Computed values

| compound | space group | case | method | mean atomic volume [Å³/atom] | observed |
|---|---|---|---|---|---|
| palladium ditelluride (PdTe2) | Pa-3 | - | LDA | 23.4 | PdTe2 (P-3m1): volume 23.90 Å³/atom (113 K, diffraction) |
| Pb2ZrTiO6 | P4/mmm | at 7.5 GPa | MACE-MPA-0 (machine-learned potential) | 13.2 | - |
| Ag2CoGaF7 | Imma | - | PBE+U | 13.9 | - |
| Sc2YAl3O9 | Cmmm | at 2 GPa | SevenNet-0 (machine-learned potential) | 10.0 | - |
| ZrGeSi4N8 | R3m | -1% biaxial strain in the (11-20) plane | SevenNet-l3i5+D3(BJ) (machine-learned potential) | 9.4 | - |
| Os2LaSi2 | I4/mmm | - | revTPSS | 17.5 | - |
| AlB2Sb3 | Cmc21 | 16 GPa | PET-OMat-S (machine-learned potential) | 18.6 | - |
| Cd4S2SeTe | P3m1 | - | Stillinger-Weber (force field) | 27.6 | - |
| PdAg2H4 | I4/mmm | - | GGA-PBEsol | 10.2 | - |
| zinc-blende gallium(III) nitride | F-43m | - | r2SCAN+D3(BJ) | 11.6 | GaN (P63mc): volume 11.52 Å³/atom (diffraction) |
| germanium antimonide (GeSb) | Fm-3m | - | GGA-PBE | 24.7 | - |
| SnNiLa2O6 | P21/c | +0.5% (001) biaxial strain | GGA-PBE | 13.3 | - |
| wurtzite cadmium(II) sulfide | - | - | GGA-PBE | 26.2 | volume 25.12 Å³/atom (diffraction) |
| Ti2GeO6 | C222 | - | GGA-PBEsol | 18.8 | - |
| AuPd | R-3m | +1% (0001) biaxial strain | GGA-PBEsol | 16.1 | - |
| Pt4Pd | R-3m | +0.8% biaxial strain in the (0001) plane | GGA-PBE | 15.6 | - |
| HfY2GeO7 | Cm | - | MACE-MPA-0 (machine-learned potential) | 15.5 | - |
| Cd2OS | P3m1 | +2.4% (0001) biaxial strain | rev-vdW-DF2 | 21.6 | - |
| zirconium diselenide (ZrSe2) | Fm-3m | - | GGA-PBEsol | 23.4 | - |
| HfMn2 | P63/mmc | +1% biaxial strain in the (11-20) plane | PET-MAD-S 1.6 (machine-learned potential) | 13.9 | unstrained HfMn2 (P63/mmc): volume 14.79 Å³/atom (diffraction) |
| L12 Au3Ni | - | - | WC | 15.5 | - |
| ZrNb5N6 | P-3m1 | - | PET-OMat-S (machine-learned potential) | 11.2 | - |
| zinc(II) selenide (ZnSe) | P63/mmc | - | BLYP | 21.0 | ZnSe (F-43m): volume 22.55 Å³/atom (diffraction) |
| NiMn2La2 | Cmce | - | GGA-PBE | 21.2 | - |